{"compound": "Sr4La4Al6WSiO24", "space_group": "No. 99", "method": "HSE", "highest Γ-point phonon frequency without LO–TO splitting (HSE06) [cm^-1]": 939, "HSE06-calculated scattering efficiency S of the strongest Raman band above 50 cm⁻¹ [10⁻⁹ per cm and steradian]": 207.8, "HSE06-calculated total Raman efficiency S_tot for shifts above 50 cm⁻¹ without LO lines [10⁻⁹ per cm and steradian]": 350.2, "area of the dominant Raman line normalised to that of the whole spectrum, from the HSE06 hybrid functional [%]": 59, "wavenumber of the most intense Raman band calculated with HSE06 [cm^-1]": 939}
{"compound": "UWO6", "space_group": "No. 148", "method": "HSE", "highest Γ-point phonon frequency without LO–TO splitting (HSE06) [cm^-1]": 1010}
{"compound": "BaLa2Se4", "space_group": "No. 122", "method": "HSE", "highest Γ-point phonon frequency without LO–TO splitting (HSE06) [cm^-1]": 171, "IR intensity of the strongest mode (HSE06) [km/mol per formula unit]": 408, "ΣI_IR/V (all modes, HSE06) [km/mol per Å³]": 9.87, "strongest IR line intensity normalized to the sum of all IR intensities, calculated with HSE06 [%]": 21}
{"compound": "PbNi2F6", "space_group": "No. 162", "method": "HSE", "highest Γ-point phonon frequency without LO–TO splitting (HSE06) [cm^-1]": 454, "IR intensity of the strongest mode (HSE06) [km/mol per formula unit]": 980, "ΣI_IR/V (all modes, HSE06) [km/mol per Å³]": 17.62, "strongest IR line intensity normalized to the sum of all IR intensities, calculated with HSE06 [%]": 43, "frequency ω of the mode with the highest IR intensity at the HSE06 level [cm^-1]": 345}
{"compound": "KF", "space_group": "P63/mmc", "observed": "KF (Fm-3m): highest zone-centre phonon = 185.8 cm⁻¹", "method": "HSE", "highest Γ-point phonon frequency without LO–TO splitting (HSE06) [cm^-1]": 262, "IR intensity of the strongest mode (HSE06) [km/mol per formula unit]": 190, "ΣI_IR/V (all modes, HSE06) [km/mol per Å³]": 7.57, "strongest IR line intensity normalized to the sum of all IR intensities, calculated with HSE06 [%]": 65, "frequency ω of the mode with the highest IR intensity at the HSE06 level [cm^-1]": 168}
{"compound": "Zn4In5RhV2O18", "space_group": "No. 12", "method": "HSE", "highest Γ-point phonon frequency without LO–TO splitting (HSE06) [cm^-1]": 859, "HSE06-calculated scattering efficiency S of the strongest Raman band above 50 cm⁻¹ [10⁻⁹ per cm and steradian]": 413.9, "HSE06-calculated total Raman efficiency S_tot for shifts above 50 cm⁻¹ without LO lines [10⁻⁹ per cm and steradian]": 1094.4, "area of the dominant Raman line normalised to that of the whole spectrum, from the HSE06 hybrid functional [%]": 38, "wavenumber of the most intense Raman band calculated with HSE06 [cm^-1]": 859}
{"compound": "AgCd2InS4", "space_group": "No. 82", "method": "HSE", "highest Γ-point phonon frequency without LO–TO splitting (HSE06) [cm^-1]": 315, "IR intensity of the strongest mode (HSE06) [km/mol per formula unit]": 825, "ΣI_IR/V (all modes, HSE06) [km/mol per Å³]": 10.84, "strongest IR line intensity normalized to the sum of all IR intensities, calculated with HSE06 [%]": 38, "frequency ω of the mode with the highest IR intensity at the HSE06 level [cm^-1]": 216}
{"compound": "K2ZrO3", "space_group": "No. 62", "method": "HSE06+D3", "highest Γ-point phonon frequency without LO–TO splitting (HSE06) [cm^-1]": 765, "strongest IR line intensity normalized to the sum of all IR intensities, calculated with HSE06 [%]": 41, "IR intensity of the strongest mode (HSE06) [km/mol per formula unit]": 1365, "ΣI_IR/V (all modes, HSE06) [km/mol per Å³]": 32.94, "frequency ω of the mode with the highest IR intensity at the HSE06 level [cm^-1]": 383}
{"compound": "BaNiO2", "space_group": "No. 63", "method": "HSE", "highest Γ-point phonon frequency without LO–TO splitting (HSE06) [cm^-1]": 610}
{"compound": "AlTeI", "space_group": "No. 62", "method": "HSE06+D3", "highest Γ-point phonon frequency without LO–TO splitting (HSE06) [cm^-1]": 431, "strongest IR line intensity normalized to the sum of all IR intensities, calculated with HSE06 [%]": 41, "IR intensity of the strongest mode (HSE06) [km/mol per formula unit]": 266, "ΣI_IR/V (all modes, HSE06) [km/mol per Å³]": 6.34}
{"compound": "LiBr", "space_group": "P63/mmc", "observed": "LiBr (Fm-3m): highest zone-centre phonon = 171 cm⁻¹ (film, 295 K, far-infrared transmission minimum)", "method": "HSE", "highest Γ-point phonon frequency without LO–TO splitting (HSE06) [cm^-1]": 392, "IR intensity of the strongest mode (HSE06) [km/mol per formula unit]": 465, "ΣI_IR/V (all modes, HSE06) [km/mol per Å³]": 17.11, "strongest IR line intensity normalized to the sum of all IR intensities, calculated with HSE06 [%]": 66, "frequency ω of the mode with the highest IR intensity at the HSE06 level [cm^-1]": 171}
{"compound": "LiRhGeO4", "space_group": "No. 74", "method": "HSE", "highest Γ-point phonon frequency without LO–TO splitting (HSE06) [cm^-1]": 676, "IR intensity of the strongest mode (HSE06) [km/mol per formula unit]": 754, "ΣI_IR/V (all modes, HSE06) [km/mol per Å³]": 55.28, "strongest IR line intensity normalized to the sum of all IR intensities, calculated with HSE06 [%]": 19, "frequency ω of the mode with the highest IR intensity at the HSE06 level [cm^-1]": 449}
{"compound": "BaMgZnP2", "space_group": "No. 156", "method": "HSE", "highest Γ-point phonon frequency without LO–TO splitting (HSE06) [cm^-1]": 331, "IR intensity of the strongest mode (HSE06) [km/mol per formula unit]": 884, "ΣI_IR/V (all modes, HSE06) [km/mol per Å³]": 21.85, "strongest IR line intensity normalized to the sum of all IR intensities, calculated with HSE06 [%]": 34}
{"compound": "delafossite CuInO2", "observed": "highest zone-centre phonon = 678 cm⁻¹ (3-layer polytype, powder, Raman)", "method": "HSE", "highest Γ-point phonon frequency without LO–TO splitting (HSE06) [cm^-1]": 675, "IR intensity of the strongest mode (HSE06) [km/mol per formula unit]": 1107, "ΣI_IR/V (all modes, HSE06) [km/mol per Å³]": 32.23, "strongest IR line intensity normalized to the sum of all IR intensities, calculated with HSE06 [%]": 63, "frequency ω of the mode with the highest IR intensity at the HSE06 level [cm^-1]": 373}
{"compound": "PdF2", "space_group": "Pa-3", "method": "HSE", "highest Γ-point phonon frequency without LO–TO splitting (HSE06) [cm^-1]": 404, "IR intensity of the strongest mode (HSE06) [km/mol per formula unit]": 497, "ΣI_IR/V (all modes, HSE06) [km/mol per Å³]": 18.95, "strongest IR line intensity normalized to the sum of all IR intensities, calculated with HSE06 [%]": 68, "frequency ω of the mode with the highest IR intensity at the HSE06 level [cm^-1]": 323}
{"compound": "Sr2AgInAsPH2", "space_group": "No. 160", "method": "HSE", "highest Γ-point phonon frequency without LO–TO splitting (HSE06) [cm^-1]": 924, "IR intensity of the strongest mode (HSE06) [km/mol per formula unit]": 4281, "ΣI_IR/V (all modes, HSE06) [km/mol per Å³]": 67.91, "strongest IR line intensity normalized to the sum of all IR intensities, calculated with HSE06 [%]": 36}
{"compound": "B2O3", "space_group": "No. 19", "method": "HSE06+D3", "highest Γ-point phonon frequency without LO–TO splitting (HSE06) [cm^-1]": 1553, "strongest IR line intensity normalized to the sum of all IR intensities, calculated with HSE06 [%]": 32, "IR intensity of the strongest mode (HSE06) [km/mol per formula unit]": 1632, "ΣI_IR/V (all modes, HSE06) [km/mol per Å³]": 81.50, "frequency ω of the mode with the highest IR intensity at the HSE06 level [cm^-1]": 1288}
{"compound": "CSe2", "space_group": "No. 64", "method": "HSE06+D3", "highest Γ-point phonon frequency without LO–TO splitting (HSE06) [cm^-1]": 1325, "strongest IR line intensity normalized to the sum of all IR intensities, calculated with HSE06 [%]": 72, "IR intensity of the strongest mode (HSE06) [km/mol per formula unit]": 1144, "ΣI_IR/V (all modes, HSE06) [km/mol per Å³]": 19.17, "frequency ω of the mode with the highest IR intensity at the HSE06 level [cm^-1]": 1283}
{"compound": "RbPrZnS3", "space_group": "Cmcm", "method": "HSE", "highest Γ-point phonon frequency without LO–TO splitting (HSE06) [cm^-1]": 316, "IR intensity of the strongest mode (HSE06) [km/mol per formula unit]": 748, "ΣI_IR/V (all modes, HSE06) [km/mol per Å³]": 11.43, "strongest IR line intensity normalized to the sum of all IR intensities, calculated with HSE06 [%]": 39, "frequency ω of the mode with the highest IR intensity at the HSE06 level [cm^-1]": 166}
{"compound": "ilmenite-type TiSnO3", "space_group": "No. 148", "observed": "highest zone-centre phonon = 706 cm⁻¹ (powder, 300 K, Raman)", "method": "HSE06+D3", "highest Γ-point phonon frequency without LO–TO splitting (HSE06) [cm^-1]": 730, "strongest IR line intensity normalized to the sum of all IR intensities, calculated with HSE06 [%]": 34, "IR intensity of the strongest mode (HSE06) [km/mol per formula unit]": 2679, "ΣI_IR/V (all modes, HSE06) [km/mol per Å³]": 106.43}
{"compound": "SbBrCl2", "space_group": "No. 62", "method": "HSE06+D3", "highest Γ-point phonon frequency without LO–TO splitting (HSE06) [cm^-1]": 351, "strongest IR line intensity normalized to the sum of all IR intensities, calculated with HSE06 [%]": 38, "IR intensity of the strongest mode (HSE06) [km/mol per formula unit]": 247, "ΣI_IR/V (all modes, HSE06) [km/mol per Å³]": 5.50, "frequency ω of the mode with the highest IR intensity at the HSE06 level [cm^-1]": 288}
{"compound": "AgNO3 phase II", "method": "HSE06+D3", "highest Γ-point phonon frequency without LO–TO splitting (HSE06) [cm^-1]": 1513, "strongest IR line intensity normalized to the sum of all IR intensities, calculated with HSE06 [%]": 35, "IR intensity of the strongest mode (HSE06) [km/mol per formula unit]": 795, "ΣI_IR/V (all modes, HSE06) [km/mol per Å³]": 35.00, "frequency ω of the mode with the highest IR intensity at the HSE06 level [cm^-1]": 1422}
{"compound": "RuAl2", "space_group": "No. 139", "method": "HSE", "highest Γ-point phonon frequency without LO–TO splitting (HSE06) [cm^-1]": 465, "IR intensity of the strongest mode (HSE06) [km/mol per formula unit]": 2136, "ΣI_IR/V (all modes, HSE06) [km/mol per Å³]": 70.49, "strongest IR line intensity normalized to the sum of all IR intensities, calculated with HSE06 [%]": 74, "frequency ω of the mode with the highest IR intensity at the HSE06 level [cm^-1]": 265}
{"compound": "Li2LaGaS4", "space_group": "I-42m", "method": "HSE", "highest Γ-point phonon frequency without LO–TO splitting (HSE06) [cm^-1]": 398, "IR intensity of the strongest mode (HSE06) [km/mol per formula unit]": 982, "ΣI_IR/V (all modes, HSE06) [km/mol per Å³]": 22.83, "strongest IR line intensity normalized to the sum of all IR intensities, calculated with HSE06 [%]": 27}
{"compound": "alpha-GaN", "observed": "highest zone-centre phonon = 692 cm⁻¹ (300 K, inelastic x-ray scattering)", "method": "HSE", "highest Γ-point phonon frequency without LO–TO splitting (HSE06) [cm^-1]": 709, "HSE06-calculated scattering efficiency S of the strongest Raman band above 50 cm⁻¹ [10⁻⁹ per cm and steradian]": 59.5, "HSE06-calculated total Raman efficiency S_tot for shifts above 50 cm⁻¹ without LO lines [10⁻⁹ per cm and steradian]": 106.2, "area of the dominant Raman line normalised to that of the whole spectrum, from the HSE06 hybrid functional [%]": 56, "wavenumber of the most intense Raman band calculated with HSE06 [cm^-1]": 568}
{"compound": "pyrite-type ZnF2", "observed": "ZnF2 (P42/mnm): highest zone-centre phonon = 522 cm⁻¹ (polarized Raman scattering at room temperature)", "method": "HSE", "highest Γ-point phonon frequency without LO–TO splitting (HSE06) [cm^-1]": 439, "IR intensity of the strongest mode (HSE06) [km/mol per formula unit]": 403, "ΣI_IR/V (all modes, HSE06) [km/mol per Å³]": 21.60, "strongest IR line intensity normalized to the sum of all IR intensities, calculated with HSE06 [%]": 58, "frequency ω of the mode with the highest IR intensity at the HSE06 level [cm^-1]": 273}
{"compound": "CsPrGaPS2", "space_group": "Cmcm", "method": "HSE", "highest Γ-point phonon frequency without LO–TO splitting (HSE06) [cm^-1]": 323, "IR intensity of the strongest mode (HSE06) [km/mol per formula unit]": 642, "ΣI_IR/V (all modes, HSE06) [km/mol per Å³]": 12.53, "strongest IR line intensity normalized to the sum of all IR intensities, calculated with HSE06 [%]": 28, "frequency ω of the mode with the highest IR intensity at the HSE06 level [cm^-1]": 193}
{"compound": "Cu3Sc2InO6", "space_group": "No. 193", "method": "HSE", "highest Γ-point phonon frequency without LO–TO splitting (HSE06) [cm^-1]": 739, "IR intensity of the strongest mode (HSE06) [km/mol per formula unit]": 5052, "ΣI_IR/V (all modes, HSE06) [km/mol per Å³]": 48.30, "strongest IR line intensity normalized to the sum of all IR intensities, calculated with HSE06 [%]": 66, "frequency ω of the mode with the highest IR intensity at the HSE06 level [cm^-1]": 354}
{"compound": "LiMg2Ni4AlO8", "space_group": "No. 139", "method": "HSE", "highest Γ-point phonon frequency without LO–TO splitting (HSE06) [cm^-1]": 606, "IR intensity of the strongest mode (HSE06) [km/mol per formula unit]": 2691, "ΣI_IR/V (all modes, HSE06) [km/mol per Å³]": 67.46, "strongest IR line intensity normalized to the sum of all IR intensities, calculated with HSE06 [%]": 28, "frequency ω of the mode with the highest IR intensity at the HSE06 level [cm^-1]": 401}
{"compound": "RuC", "space_group": "F-43m", "method": "HSE", "highest Γ-point phonon frequency without LO–TO splitting (HSE06) [cm^-1]": 577, "HSE06-calculated scattering efficiency S of the strongest Raman band above 50 cm⁻¹ [10⁻⁹ per cm and steradian]": 1090.4, "HSE06-calculated total Raman efficiency S_tot for shifts above 50 cm⁻¹ without LO lines [10⁻⁹ per cm and steradian]": 1090.4, "area of the dominant Raman line normalised to that of the whole spectrum, from the HSE06 hybrid functional [%]": 100, "wavenumber of the most intense Raman band calculated with HSE06 [cm^-1]": 577}
{"compound": "BaMn2V2O8", "space_group": "R-3", "method": "HSE", "highest Γ-point phonon frequency without LO–TO splitting (HSE06) [cm^-1]": 979, "IR intensity of the strongest mode (HSE06) [km/mol per formula unit]": 5558, "ΣI_IR/V (all modes, HSE06) [km/mol per Å³]": 57.83, "strongest IR line intensity normalized to the sum of all IR intensities, calculated with HSE06 [%]": 55, "frequency ω of the mode with the highest IR intensity at the HSE06 level [cm^-1]": 732}
{"compound": "Y6BeI12", "space_group": "No. 2", "method": "HSE06+D3", "remark": "relaxed again to a volume 10% smaller than its try's", "highest Γ-point phonon frequency without LO–TO splitting (HSE06) [cm^-1]": 497, "strongest IR line intensity normalized to the sum of all IR intensities, calculated with HSE06 [%]": 28, "IR intensity of the strongest mode (HSE06) [km/mol per formula unit]": 2287, "ΣI_IR/V (all modes, HSE06) [km/mol per Å³]": 12.13}